* AgGa3As2Se2 in P-4m2, tetragonal: PET-MAD-S 1.6 (machine-learned potential) bulk modulus 58 GPa
* CaSn2S3 in P-3m1, trigonal: DD-r2SCANH calculated band gap 1.03 eV
* Eu2Li2Te2HF in P-4m2, tetragonal, 1/1 SL: GGA-PBEsol density 6.112 g/cm³, mean distance to the nearest neighbour 2.593 Å, lattice constant a 4.221 Å, lattice constant c 9.042 Å, mean distance from F to its 4 nearest neighbours 2.446 Å, mean distance from H to its 4 nearest neighbours 2.446 Å
* VMoNi4 in Pmmm, orthorhombic, 1/1 SL: r²SCAN elastic Debye temperature 481.6 K
* VAu2 in Immm, orthorhombic: r²SCAN (remark: doubtful: it relaxed to a cell whose proportions differ from the given one's by over 8%) density of states within about 0.4 eV of the Fermi level 0.645 states/eV per atom, spin polarisation near the Fermi level 51.12 %, largest spin moment on one atom 2.068 μB
* TiAg3 in Pmmn: r²SCAN energy of formation 0.09 eV/atom
* NbSeS in P3m1, 3 + 3 superlattice: r2SCAN+D3(BJ) density 5.500 g/cm³, mean distance to the nearest neighbour 2.528 Å, lattice constant a 3.421 Å, lattice constant c 18.23 Å, mean distance from Se to its 3 nearest neighbours 2.591 Å, mean distance from S to its 3 nearest neighbours 2.479 Å
* HfAuIn in F-43m: GGA-PBEsol volume 21.7 Å³/atom
* Sr4CuAuBi2 in P4/mmm, tetragonal, 1/1 SL: r²SCAN (remark: doubtful: the gap is so narrow that the bands may be inverted) hole mass (harmonic mean over directions) 0.089 m_e
* Co2NiCuAl2In2 in Pm, monoclinic, 2/2 SL: GGA-PBEsol density of states within about 0.4 eV of the Fermi level 0.500 states/eV per atom, largest spin moment on one atom 0.299 μB, spin polarisation near the Fermi level 0.89 %
* WC-type MoN: r²SCAN volume 10.1 Å³/atom; vs experiment: MoN (P63mc): volume = 10.01 Å³/atom (diffraction)
* Ti2Co4IrPt in P4/mmm, 1 + 1 superlattice: PET-OMat-S (machine-learned potential) bulk modulus 202 GPa
* Zn2C in Fm-3m: RPA@r2SCAN (remark: doubtful: it includes the strain energy of another functional's geometry) energy of formation 0.56 eV/atom
* BaSrAu2P2 in Pmm2, 2 + 2 superlattice: SevenNet-l3i5 (machine-learned potential) energy of formation -0.86 eV/atom
* ScPtPdZn in I-4m2, tetragonal: r²SCAN density of states within about 0.4 eV of the Fermi level 0.377 states/eV per atom
* CoSi2 in I4/mcm, tetragonal: HSE calculated band gap 0.00 eV